Simulation summary

| Compound | Symmetry | Case | Functional | Remark | Average volume per atom [Å3/atom] | expt. |
|---|---|---|---|---|---|---|
| ordered Ge0.25Sn0.625Si0.125 | No. 35 | - | SevenNet-0 (machine-learned potential) | - | 33 | - |
| Cu2SiS3 | Cmc21 | - | HSE | - | 18 | - |
| Mg2CdZnTe2Se2 | No. 25 | - | r2SCAN0 | - | 29 | - |
| Zr2AuCu | No. 123 | - | PET-OMat-S (machine-learned potential) | doubtful: it relaxed to a cell whose proportions differ from the given one's by over 8% | 19 | - |
| Ru5Ni | No. 187 | +1.2% strain applied along the [1-100] axis | HSE | - | 13 | - |
| LiGeP | No. 156 | - | SCAN | - | 19 | - |
| MoCo | No. 123 | +2% biaxial strain parallel to (001) | HSE | - | 13 | - |
| MgCuP | No. 189 | - | vdW-DF3-opt1 | - | 15 | - |
| Mg2ZnCdPt2O8 | No. 44 | - | r²SCAN | - | 12 | - |
| CuSn2 | No. 225 | - | mBEEF | - | 22 | - |
| tetragonal PbTiO3 | No. 99 | - | GGA-PBEsol | - | 13 | volume = 12.66 Å³/atom (90 K, diffraction) |
| NbVRu2 | No. 123 | - | HSE12s | - | 14 | - |
| ordered WS1.5Te0.5 | No. 156 | - | r2SCAN+rVV10 | - | 20 | - |
| Ca2AlGaTa2O10 | No. 5 | - | GGA-PBEsol | - | 13 | - |
| SiH3Cl | Pmn21 | - | r2SCAN+D3(BJ) | - | 15 | - |
| Mg2PbSiAs4 | No. 82 | - | HSE | - | 26 | - |
| NaInH4 | Cmcm | - | GAM | doubtful: it relaxed to a cell whose proportions differ from the given one's by over 8% | 17 | - |
| HfPt2Ga | P63/mmc | +1.5% biaxial strain in the (11-20) plane | SCAN+rVV10 | - | 17 | - |
| ordered Sn0.5Ge0.5Se2 | No. 12 | -1.5% biaxial strain parallel to (100) | optB88-vdW | - | 25 | - |
| Mg4ZnS2SeTe2 | Cm | - | PET-OMat-S (machine-learned potential) | - | 27 | - |
| Hg2Ga2S3Te | No. 156 | P = 1 GPa | optB88-vdW | - | 26 | - |
| V7Cr | I4/mmm | +3% biaxial strain in the (001) plane | HSE | - | 13 | - |
| HfSi5Mo2Ru4 | No. 139 | - | r²SCAN | - | 14 | - |
| PbCd5Se6 | No. 146 | - | AM05 | - | 30 | - |
| WSeTe | No. 12 | - | r2SCAN+D3(BJ) | - | 24 | - |
| Ni4PtAl5 | No. 123 | - | r²SCAN | - | 12 | - |
| YP5 | P21/m | +0.8% uniaxial strain along [010] | r²SCAN | - | 21 | - |
| CdPb3Se4 | No. 221 | - | HSE | - | 28 | - |
| FeAu | No. 129 | - | r²SCAN | - | 15 | - |
| KTlI2 | No. 160 | - | SevenNet-l3i5 (machine-learned potential) | - | 46 | - |
| ZnPt2In | Pmm2 | - | LDA | - | 15 | - |
| LuAuSi | P63mc | - | rSCAN | - | 19 | LuAuSi (P-6m2): volume = 18.79 Å³/atom (diffraction) |